Q: What does PBE give for CoPt in P4/nmm (4 + 4 superlattice)?
A: The V/N is 13.4 Å^3/atom.
Experimentally, CoPt (P4/mmm) has a volume of 13.34 Å³/atom (diffraction).

Q: What does PBE+D3(BJ) give for a sheet of InS (two layers, turned 180°, S over In)?
A: The adhesion energy between the two layers is 0.287 J/m^2.

Q: What does LDA give for ordered GeS0.25Se0.5Te0.25 in Pm?
A: The ΔE_f is -0.20 eV atom⁻¹.

Task: estimate the PBE result for tetragonal BaNi2As2.
Answer: theoretical density 6.554 g/cc, average nearest-neighbour interatomic distance 2.587 Å, lattice parameter a 4.158 Å, unit cell dimension c 11.86 Å and average distance between As and its 4 nearest neighbours 2.367 Å
Experiment gives it a = 4.112, c = 11.54 Å.

Task: estimate the LDA result for ordered Ta1.5Nb1.5CN2 in Pmm2 (1 + 1 superlattice).
Answer: V/N 10.7 Å^3/atom

Task: estimate the r²SCAN result for Co4NiCu3 in P2.
Answer: DOS near E_F (about ±0.4 eV) 0.790 states/eV per atom, spin polarisation near the Fermi level -64.16 % and largest on-site spin moment 2.019 μ_B

Q: What does rev-vdW-DF2 give for a sheet of BiSbSe3 (two layers, turned 180°, Se over a deeper Se) (remark: doubtful)?
A: The electron affinity is 5.19 eV.

Task: estimate the revTPSS result for Ti2PBr in P-6m2.
Answer: DOS near E_F (about ±0.4 eV) 0.410 states/eV per atom

Task: estimate the PBEsol result for BiScO3 in R3m.
Answer: ΔE_f -2.42 eV atom⁻¹

Task: estimate the PET-OMAD-S (machine-learned potential) result for BaLaAl4 in P6/mmm.
Answer: ΔE_f -0.27 eV atom⁻¹

Task: estimate the LDA result for SrLaGe4 in P6/mmm (2 + 2 superlattice).
Answer: theoretical density 6.125 g/cc, average nearest-neighbour interatomic distance 2.776 Å, lattice parameter a 4.366 Å, unit cell dimension c 16.98 Å, average distance between La and its 12 nearest neighbours 3.267 Å and average distance between Sr and its 12 nearest neighbours 3.325 Å

Task: estimate the PBE result for Al2AsP in P-4m2 (remark: doubtful).
Answer: electron effective mass m* 0.33 m0